Computed values

Q: What does PET-OMat-S (machine-learned potential) give for WHfV2O8 (space group #65) (remark: without LO-TO splitting)?
A: The top zone-centre optical mode is 825 cm⁻¹.

Task: estimate the optB88-vdW result for TaNbIr2 (space group P4/mmm) (+1.6% biaxial strain in the (001) plane).
Answer: near-Fermi-level density of states (DOS, window half-width ≈ 0.2 eV) 0.826 states/eV per atom, elastic strain energy 10.57 meV/atom and ⟨σ∥⟩ (tension positive) 6.525 GPa

Task: estimate the HSE06@PBE result for InAl2As2Sb (space group #44).
Answer: calculated energy band gap 1.27 eV

Task: estimate the vdW-DF-C09 result for FeCoF4 (space group Cmmm) (remark: without LO-TO splitting).
Answer: top zone-centre optical mode 462 cm⁻¹

Q: What does r2SCAN+rVV10 give for InGa2As2Sb (space group P3m1)?
A: The average volume per atom is 26.5 Å³ per atom.

Task: estimate the optB88-vdW result for ZrTiSi2 (space group #47).
Answer: near-Fermi-level density of states (DOS, window half-width ≈ 0.2 eV) 0.544 states/eV per atom and ⟨vF⟩ 4.001 10⁵ m/s

Q: What does DFT-PBEsol give for PbSi2Ge3 (space group Cm) (+1.5% biaxial strain in the (100) plane)?
A: The near-Fermi-level density of states (DOS, window half-width ≈ 0.4 eV) is 0.133 states/eV per atom, the elastic strain energy is 3.411 meV/atom and the ⟨σ∥⟩ (tension positive) is 1.478 GPa.

Q: What does PBE+D3(BJ) give for Mg2GeSiO6 (space group R3)?
A: The me* is 0.39 m₀.

Task: estimate the DFT-PBEsol result for HfO2 (hafnium(IV) oxide) (space group #12).
Answer: minimum nearest-neighbour distance for Hf 1.909 angstrom

Task: estimate the MACE-MPA-0 (machine-learned potential) result for IrCo2CuAl2 (space group #115) (remark: not the ground state).
Answer: average volume per atom 15.5 Å³ per atom

Task: estimate the DFT-PBE result for A-type yttrium sesquioxide (space group #164) (+0.5% biaxial strain in the (0001) plane).
Answer: unit-cell edge length a 3.686 angstrom, cell length c 5.865 angstrom, mass per unit volume 5.432 g/cm^3, average nearest-neighbor distance 2.287 angstrom, shortest Y–X distance (X in the first shell) 2.212 angstrom and maximum distance from Y to its first-shell neighbors 2.585 angstrom
Measurements on unstrained Y2O3 (cubic, Mn2O3 type, Ia-3) find a density of 5.01 g/cm³ (X-ray cell dimensions).

Q: What does LAK give for Si8C7Ge (space group #6) (+2.4% uniaxial strain along [001])?
A: The near-Fermi-level density of states (DOS, window half-width ≈ 0.4 eV) is 0.062 states/eV per atom.

Task: estimate the DFT-PBEsol result for GeTi2O6 (space group #5) (remark: doubtful).
Answer: me* 1.76 m₀

Task: estimate the rev-vdW-DF2 result for ZnGeO2 (space group #99) (on the lattice of PtGeO2).
Answer: me* 0.55 m₀

Task: estimate the HSEsol result for ZrSiC2 (space group P63mc) (+2.4% biaxial strain in the (0001) plane).
Answer: calculated lowest direct bandgap 1.677 eV

Q: What does PBE+D3(BJ) give for Cd3HgS2Se2 (space group Pmm2) (+1.5% biaxial strain in the (100) plane) (remark: doubtful: the gap is so narrow that the bands may be inverted)?
A: The me* is 0.04 m₀.

Q: What does RPBE give for TaNbWC3 (space group P-62m) (remark: doubtful: it includes the strain energy of another functional's geometry)?
A: The formation enthalpy is -0.06 eV per atom.

Task: estimate the DFT-PBEsol result for Ba7CaZr8O24 (space group Pm-3m).
Answer: calculated energy band gap 3.10 eV

Task: estimate the HSE06+D3(BJ) result for AlB3N4 (space group #160).
Answer: calculated lowest direct bandgap 5.414 eV

Q: What does DFT-PBEsol give for BaMgFeH6 (space group #216)?
A: The calculated lowest direct bandgap is 1.337 eV.

Task: estimate the DFT-PBEsol result for Y3GaO6 (space group Cmc21) (+0.5% uniaxial strain along [001]).
Answer: elastic strain energy 0.227 meV/atom and applied uniaxial stress (σ > 0 for tension) 1.286 GPa

Task: estimate the DFT (LDA) result for SnTiO2 (space group #166).
Answer: average volume per atom 15.2 Å³ per atom

Q: What does r2SCAN0 give for cubic perovskite lead metastannate (space group #221)?
A: The calculated energy band gap is 3.83 eV.
Experimentally, PbSnO3 (Fd-3m) has a band gap of 2.8 eV (powder, UV-vis diffuse reflectance).

Q: What does WC give for LiMg2Zn (space group #225)?
A: The average volume per atom is 17.8 Å³ per atom.

Task: estimate the PBE+D3(BJ) result for MoSSe (space group #187).
Answer: average volume per atom 18.4 Å³ per atom

Task: estimate the DFT-r2SCAN result for Pb2SeTe (space group #166) (+0.5% biaxial strain in the (0001) plane) (remark: without LO-TO splitting).
Answer: top zone-centre optical mode 123 cm⁻¹

Task: estimate the HSEsol result for CsAgF2 (space group #123).
Answer: calculated lowest direct bandgap 3.590 eV

Q: What does revTPSS give for In3GaN4 (space group #6)?
A: The calculated energy band gap is 0.00 eV.

Q: What does DFT-PBEsol give for a free-standing 2D crystal of SnSb2Te4?
A: The average two-dimensional elastic modulus E2D is 77.99 N/m.

Task: estimate the PET-OMat-S (machine-learned potential) result for Ge2BiSbS5 (space group #8) (-1.5% uniaxial strain along [001]).
Answer: elastic strain energy 0.540 meV/atom and applied uniaxial stress (σ > 0 for tension) 0.514 GPa

Q: What does PET-OMAD-S (machine-learned potential) give for KLuAg8Sb4 (space group #12) (at 1.5 GPa)?
A: The average volume per atom is 20.9 Å³ per atom.

Q: What does HSE03 give for In3Ga2P5 (space group #119) (-1.2% uniaxial strain along [100])?
A: The calculated energy band gap is 1.35 eV.